| crystal | space group | case | method | remark | result | experiment |
|---|---|---|---|---|---|---|
| TiNiIn | Amm2 | - | DFT-LDA | - | volumetric mass density 7.837 g/cm^3; nearest-neighbor distance averaged over all atoms 2.466 Å; unit-cell edge length a 8.294 Å; b-axis length 5.304 Å; c 8.530 Å; average In-site bond length (12 nearest neighbors) 2.865 Å | - |
| trigonal SnReSSe₃ | P3m1, trigonal | - | SevenNet-0 (machine-learned potential) | doubtful: it includes the strain energy of another functional's geometry | enthalpy of formation -0.10 eV per atom | - |
| o-HfO₂ | Pca2₁, orthorhombic | - | r2SCAN meta-GGA | doubtful: it includes the strain energy of another functional's geometry | enthalpy of formation -3.78 eV per atom | HfO2 (phase not stated): formation enthalpy = -1140 kJ/mol, or -3.93 eV/atom (293 K) |
| tetragonal RuCoNiSi₆ | I4mm, tetragonal | - | SevenNet-l3i5 (machine-learned potential) | without LO-TO splitting | top zone-centre optical mode 392 1/cm | - |
| hexagonal ordered Ta₀.₄Nb₀.₆N | P-6m2, hexagonal | -0.8% biaxial strain in the (0001) plane | DFT (PBEsol) | - | atomic volume 10.5 Å³/atom | - |
| 3R-MoSe₂ | R3m, rhombohedral | - | GFN1-xTB (tight binding) | doubtful: it relaxed to a cell whose proportions differ from the given one's by over 8% | softest optical mode frequency at q = 0 (negative if unstable) 131.2 1/cm | - |
| tetragonal Nd₂NiO₄ | I4/mmm, tetragonal | at 9 GPa | rigid-ion Morse (force field) | not the ground state | atomic volume 12.7 Å³/atom | Nd2NiO4 (I4/mmm) at ambient pressure: volume = 12.96 Å³/atom (diffraction) |
| Cu | Fm-3m | at 16 GPa | DFT-LDA | - | mean density of states in a window of roughly ±0.2 eV centred on EF 0.281 states/eV per atom; mean magnitude of the group velocity on the Fermi surface 11.24 10⁵ m/s | - |
| theta-Ni₂Si | - | - | DFT (PBEsol) | - | theoretical band gap Eg 0.00 eV | Ni2Si (Pnma): band gap = 0 eV (metallic, no gap) |
| Cu4BiAs3S4 | Pm | - | PW91 | doubtful: the average over energy may be far from the value at the Fermi level itself, and can even change the other way | mean density of states in a window of roughly ±0.4 eV centred on EF 0.124 states/eV per atom | - |
| trigonal Sr₃HfTi₂O₉ | P-3m1, trigonal | +1.5% biaxial strain in the (0001) plane | DFT (PBEsol) | - | unit-cell edge length a 5.683 Å; c 6.799 Å; volumetric mass density 5.947 g/cm^3; nearest-neighbor distance averaged over all atoms 2.128 Å; shortest center-to-vertex distance in the Ti coordination polyhedron 1.952 Å; longest Ti bond length in the first coordination shell 1.977 Å | - |
| Cd2HfZrO6 | P4/mmm | at 10 GPa | HSE06 hybrid DFT | - | theoretical minimum vertical band gap 0.843 eV | - |
| orthorhombic YTaO₄ | Cmmm, orthorhombic | - | HSE06 hybrid DFT | - | theoretical minimum vertical band gap 4.192 eV | YTaO4 (C2/c): optical gap = 5.0 eV (single crystal, absorption edge from Tauc plots of polarized transmittance) |
| rhombohedral CuInSe₂ | R3m, rhombohedral | -0.75% biaxial strain in the (10-10) plane | DFT (PBE) | - | atomic volume 25.2 Å³/atom | unstrained CuInSe2 (I-42d): volume = 24.26 Å³/atom (diffraction) |
| trigonal ordered SnS₀.₅Se₁.₅ | P3m1, trigonal | - | DFT-LDA | - | atomic volume 24.1 Å³/atom | - |
| cubic Mn₃Si | Fm-3m, cubic | - | DFT (PBEsol) | doubtful | softest optical mode frequency at q = 0 (negative if unstable) 226.9 1/cm | - |
| tetragonal ordered Hf₀.₅Ti₀.₅O₂ | I-4m2, tetragonal | -2.4% biaxial strain in the (001) plane, other dimensions held | DFT (PBE) | - | softest optical mode frequency at q = 0 (negative if unstable) 77.53 1/cm | - |
| orthorhombic YScCo₂Ga₁₀ | Pmmm, orthorhombic | - | r2SCAN meta-GGA | - | mean density of states in a window of roughly ±0.4 eV centred on EF 0.269 states/eV per atom | - |
| orthorhombic TaVCN | Pmm2, orthorhombic | - | MACE-MPA-0 (machine-learned potential) | without LO-TO splitting | top zone-centre optical mode 558 1/cm | - |
| SnGe4Se5 | Cm | -3% biaxial strain in the (001) plane | DFT-LDA | - | atomic volume 22.0 Å³/atom | - |
| monoclinic ZrCl₄ | P2/c, monoclinic | - | PBE+D3(BJ) | - | atomic volume 27.6 Å³/atom | volume = 27.82 Å³/atom (diffraction) |
| cubic WSi₂ | Fm-3m, cubic | - | PET-OMAD-S (machine-learned potential) | - | atomic volume 16.5 Å³/atom | WSi2 (I4/mmm): volume = 13.48 Å³/atom (diffraction) |
| SnGe2Si3N8 | Pm | - | PET-OMat-S (machine-learned potential) | without LO-TO splitting | top zone-centre optical mode 1001 1/cm | - |
| monoclinic LiMg₂Sn | Cm, monoclinic | - | DFT-LDA | - | mean density of states in a window of roughly ±0.2 eV centred on EF 0.330 states/eV per atom; mean magnitude of the group velocity on the Fermi surface 8.968 10⁵ m/s | - |